ReMoB2 [P2/c], 2 + 2 superlattice; DFT-r2SCAN; cell volume per atom 10.1 Å³ per atom
CoZrGe [Pnma]; r²SCAN+rVV10; cell volume per atom 15.2 Å³ per atom
AgRu4MoTi2 [P4/mmm]; MS-PBEl; cell volume per atom 14.8 Å³ per atom
Sn2Ir [Fm-3m]; DFT (LDA); cell volume per atom 20.7 Å³ per atom; vs experiment: volume 21.22 Å³/atom (diffraction)